* Co-Cu-Al compound CoCu$_{3}$Al$_{2}$ (Cmmm): r²SCAN volume 12.0 Å³/atom
* strontium palladium hydride SrPdH$_{6}$ (R$\bar{3}$m): GGA-PBEsol volume 9.9 Å³/atom
* Cu$_{4}$BP (P4/mmm): mBEEF volume 11.9 Å³/atom
* indium gallium aluminum arsenide In$_{3}$Ga$_{3}$AlAs$_{7}$ (R3m): GGA-PBEsol volume 25.0 Å³/atom
* ordered HgSe$_{0.5}$Te$_{0.5}$ (P3m1), at 0.5 GPa: GGA-PBEsol volume 31.3 Å³/atom
* ordered Cd$_{0.5}$Hg$_{0.25}$Zn$_{0.25}$Te$_{0.25}$Se$_{0.5}$S$_{0.25}$ (Pm): Stillinger-Weber (force field) volume 27.1 Å³/atom
* KIF (I4/mmm): r²SCAN volume 27.9 Å³/atom
* TaNbAs2 (Pc): HSE volume 17.2 Å³/atom
* Cd$_{3}$S$_{2}$Te (I$\bar{4}$m2): revPBE0 volume 29.0 Å³/atom
* Ti-Ag compound TiAg$_{2}$ (P6/mmm): MS1 volume 16.8 Å³/atom
* K$_{2}$AuBr$_{2}$Cl$_{2}$ (Cmmm), -1% biaxial strain in the (001) plane: vdW-DF3-opt1 volume 29.2 Å³/atom
* magnesia (MgO) (R$\bar{3}$m): GGA-PBEsol volume 9.4 Å³/atom; vs observed: MgO (Fm-3m): volume = 9.28 Å³/atom (77 K, diffraction)
* ScAl3N4 (Amm2), -2.4% uniaxial strain along [010]: PET-OMAD-S (machine-learned potential) volume 11.3 Å³/atom
* YSeCl (F$\bar{4}$3m): rSCAN volume 25.5 Å³/atom
* ordered Zn$_{0.5}$Cd$_{0.5}$S$_{0.5}$Se$_{0.5}$ (Cm), +1% biaxial strain in the (001) plane: PET-MAD-S 1.6 (machine-learned potential) volume 24.2 Å³/atom
* ordered In$_{0.5}$Ga$_{0.5}$N (P3m1): r²SCAN volume 13.5 Å³/atom
* manganese germanide Mn$_{3}$Ge (I4/mmm), -0.5% biaxial strain in the (100) plane: r²SCAN (remark: not the ground state) volume 13.1 Å³/atom
* NiSbSe (Pmn2$_{1}$): r²SCAN volume 19.6 Å³/atom; vs observed: NiSbSe (P213): volume = 18.79 Å³/atom (diffraction)
* PbSi$_{5}$C$_{4}$Ge$_{2}$ (P3m1): HSE volume 14.6 Å³/atom
* K$_{2}$H$_{6}$GeO$_{6}$ (R$\bar{3}$): GGA-PBEsol volume 9.5 Å³/atom
* Ba2AlNbO6 (Fm-3m): HSEsol volume 12.3 Å³/atom
* barium lanthanum telluride BaLaTe$_{2}$ (R$\bar{3}$m), -1% biaxial strain in the (0001) plane: r²SCAN+D3(BJ) volume 37.3 Å³/atom
* tin titanium telluride Sn$_{2}$TiTe$_{6}$ (P$\bar{3}$m1): BEEF-vdW volume 32.8 Å³/atom
* InAl$_{2}$AsBi$_{2}$ (P3m1): MS1 volume 31.0 Å³/atom